| Formula | Symmetry | Functional | E_form [eV/atom] | measured |
|---|---|---|---|---|
| Y2O2(O2) | C2/m | r2SCAN | -3.23 | - |
| TlTe2 | P-3m1 | optB86b-vdW | 0.02 | - |
| SrAgAs | P6_3/mmc | rev-vdW-DF2 | -0.83 | - |
| Tl2TeS | Fmmm | r2SCAN | -0.27 | - |
| moncheite (platinum ditelluride) | - | optB86b-vdW | -0.38 | formation enthalpy = -81 kJ/mol (powder, 298.15 K, calorimetry) |
| Tl2BiSb | Fm-3m | r2SCAN | 0.17 | - |
| cadmium cyanamide | P6_3/mmc | r2SCAN+D4 | -0.04 | - |
| PbV2O7 | Pa-3 | r2SCAN | -2.00 | - |
| Sc4SiN3 | P63/mmc | r2SCAN | -1.78 | - |
| ZrNb3O6 | R-3 | HSE06 | -2.78 | - |
| Li2Ag4As2TeS7 | Pm | r2SCAN | -0.38 | - |
| Hf2O(SO4)3 | R-3c | r2SCAN | -2.19 | - |
| Sc7Ni2Ga | Cmc2_1 | r2SCAN | -0.31 | - |
| Li2CaB3 | Cmcm | rev-vdW-DF2 | -0.15 | - |
| NbNi2Zn | P6_3/mmc | r2SCAN | -0.23 | - |
| ZnAs2Cl2 | R-3m | r2SCAN+D4 | -0.83 | - |
| Ge2SiH2SeCl2 | P2_1/c | r2SCAN+rVV10 | -0.48 | - |
| In2AsTe4 | R-3m | rVV10 | -0.14 | - |
| HgZn4Te5 | Cmc2_1 | r2SCAN+rVV10 | -0.45 | - |
| PtP2S6 | C2 | r2SCAN+rVV10 | -0.30 | - |
| NF3 | I-43m | r2SCAN+rVV10 | -0.56 | - |
| YCuZnAs2 | P3m1 | HSEsol | -0.85 | - |
| SrPo3 | I4/mmm | r2SCAN | -0.68 | - |
| TmAgTe2 | P-42_1m | r2SCAN | -1.06 | - |